First-principles data

Compound & Space group & System & experimental value & Functional & Conduction band minimum below the vacuum level [eV] \\
\hline
alpha-germanium selenide & No. 62 & 2D sheet, 3-layer stack & GeSe (Pnma): electron affinity = 4.27 eV (ionisation energy less the band gap) & optB88-vdW & 3.86 \\